| Compound | Symmetry | Case | Method | Remark | Result | observed |
|---|---|---|---|---|---|---|
| tetragonal CdSiN2 | I-4m2 | - | PET-OMat-S (machine-learned potential) | - | volume 20 Å³/atom | - |
| Zr4AgSnC2 | P-6m2 | - | r2SCAN+D3(BJ)+SOC | - | density of states within about 0.2 eV of the Fermi level 0.570 states/eV per atom | - |
| rhombohedral AgK2Rb3Sb2 | R-3m | - | PET-OMAD-S+D3(BJ) (machine-learned potential) | - | formation energy -0.4 eV/atom | - |
| tetragonal CuKCl2 | I-42d | - | PBEsol+D3(BJ) | doubtful: it relaxed to a cell whose proportions differ from the given one's by over 8% | volume 22 Å³/atom | - |
| triclinic InLu3O4F4 | P1 | - | r2SCAN50+SOC | - | calculated band gap 8.0 eV | - |
| CuGa2S3Br | Cm | - | DFT-PBEsol | - | mean electron effective mass 0.21 m_e | - |
| tetragonal Cu3CaSi | I4mm | - | r2SCAN+SOC | - | volume 16 Å³/atom | - |
| trigonal AlSCl | P3m1 | - | revPBE0 | - | calculated band gap 5.7 eV | - |
| rhombohedral GaAl3As3Bi | R3m | - | PET-OMAD-S (machine-learned potential) | - | shear modulus (Hill average) 29.81 GPa; Young's modulus (Hill average) 76.22 GPa; elastic constant C11 103.5 GPa; elastic constant C12 38.03 GPa; elastic constant C13 31.80 GPa; elastic constant C33 105.7 GPa | - |
| tetragonal RuMoTaHf | P4mm | - | DFT (LDA) | doubtful: it includes the strain energy of another functional's geometry | formation energy -0.4 eV/atom | - |
| tetragonal SnTiPb2O6 | P4mm | - | WC | doubtful: it includes the strain energy of another functional's geometry | formation energy -1.9 eV/atom | - |
| orthorhombic InCsSe | Cmcm | - | PET-MAD-S 1.6 (machine-learned potential) | - | formation energy -1.0 eV/atom | - |
| InGaO3 | R3c | +1.5% biaxial strain in the (0001) plane | DFT-PBEsol | - | volume 11 Å³/atom | unstrained InGaO3 (P63/mmc): volume 11.42 Å³/atom (diffraction) |
| orthorhombic AgYTeSe | Cmm2 | - | r2SCAN+D3(BJ)-ATM | - | mean electron effective mass 0.43 m_e | - |
| monoclinic YLaRbKS4 | P2/m | - | DFT-PBEsol | - | static dielectric constant 13 | - |
| cubic Sn8PtZn3 | Pm-3m | - | HISS | without LO-TO splitting | highest zone-center phonon frequency 152 cm-1 | - |
| trigonal Mn2SnS6 | P-3m1 | fixed TiMn2S6 cell | r2SCAN+rVV10 | - | mean distance to the nearest neighbour 2.392 Å; mean distance from the Sn site to its 6 nearest neighbours 2.496 Å | - |
| hexagonal AgCsS | P63/mmc | - | vdW-DF3-opt2 | - | formation energy -0.8 eV/atom | - |
| anti-CdI2-type Ti2O | P-3m1 | - | GFN1-xTB (tight binding) | without LO-TO splitting | highest zone-center phonon frequency 345 cm-1 | - |
| orthorhombic TiGe | Pnma | fixed ZrGe cell | DFT-r2SCAN | without LO-TO splitting | highest zone-center phonon frequency 217 cm-1 | - |
| hexagonal Ru6ScP4 | P-6m2 | - | DFT-r2SCAN | - | phonon-limited resistivity at 300 K 48 μΩ cm | - |
| MgHgPb2P4 | I-4 | - | DFT-HSE06 | - | volume 26 Å³/atom | - |
| rhombohedral lanthanum dibromide (LaBr2) | R3m | (0001) in-plane biaxial strain of -1.2% | rVV10 | - | mean Fermi velocity 1.098 10⁵ m/s; energy relative to the unstrained cell 1.454 meV/atom; mean in-plane stress, positive in tension -0.626 GPa | - |
| Cd3Zn2Se2Te3 | Imm2 | -2% biaxial strain in the (010) plane | HSE12+SOC | - | volume 29 Å³/atom | - |
| zinc-blende InSb | F-43m | - | DFT (LDA) | - | volume 34 Å³/atom | volume 33.98 Å³/atom (diffraction) |
| rhombohedral Mg2SiGeSe6 | R3 | - | DFT-PBEsol | - | volume 22 Å³/atom | - |
| orthorhombic GaIr3 | Cmmm | - | mBEEF | - | density of states within about 0.2 eV of the Fermi level 0.667 states/eV per atom; mean Fermi velocity 5.190 10⁵ m/s | - |
| tetragonal GaInHf2 | P4/mmm | - | r2SCAN-L | doubtful | mean Fermi velocity 4.289 10⁵ m/s | - |
| MoSiGe | P3212 | - | DFT (LDA) | - | volume 14 Å³/atom | - |
| MnPbAl2 | I4/mmm | - | PET-OMat-S (machine-learned potential) | - | volume 19 Å³/atom | - |
| rhombohedral NaAsS2 | R-3m | - | PET-OMat-S (machine-learned potential) | without LO-TO splitting | highest zone-center phonon frequency 277 cm-1 | - |
| YAgSn2S4 | P2/m | -1% uniaxial strain along [001] | DFT-HSE06 | - | calculated smallest direct gap 1.302 eV | - |